* MgNb (R-3m): r2SCAN volume 19.2 Å³/atom
* Ge3SiTe5 (P31m): r2SCAN+rVV10 volume 28.6 Å³/atom
* Nb2SeO6 (Immm): r2SCAN+rVV10 volume 16.8 Å³/atom
* moganite-type AlPO4: r2SCAN volume 12.9 Å³/atom; vs experiment: volume 12.82 Å³/atom (300 K, diffraction)
* MoAl12 (Im-3): r2SCAN volume 16.5 Å³/atom
* Mo2Se5 (R-3m): r2SCAN+rVV10 volume 21.7 Å³/atom
* Mn2MoF7 (C2): r2SCAN+U volume 13.5 Å³/atom
* 2H-Ge: r2SCAN volume 22.8 Å³/atom; vs experiment: Ge (Fd-3m): volume 22.64 Å³/atom (298 K, diffraction)
* Au2Ir2Te5 (R-3m): r2SCAN+rVV10 volume 23.3 Å³/atom
* Ti3Mo2C3N2 (R-3m): r2SCAN volume 9.9 Å³/atom
* SrO2 (P4_332): r2SCAN volume 24.2 Å³/atom; vs experiment: SrO2 (I4/mmm): volume 13.76 Å³/atom (diffraction)
* InC2 (P-3m1): r2SCAN+rVV10 volume 15.1 Å³/atom
* Cd4O3Te (P-43m): r2SCAN volume 19.9 Å³/atom
* Mg2HgO3 (P-1): r2SCAN+rVV10 volume 12.1 Å³/atom
* ZrMnAs2 (P-3m1): r2SCAN volume 22.1 Å³/atom
* MoTe3 (P-1), no spin: r2SCAN+rVV10 volume 28.7 Å³/atom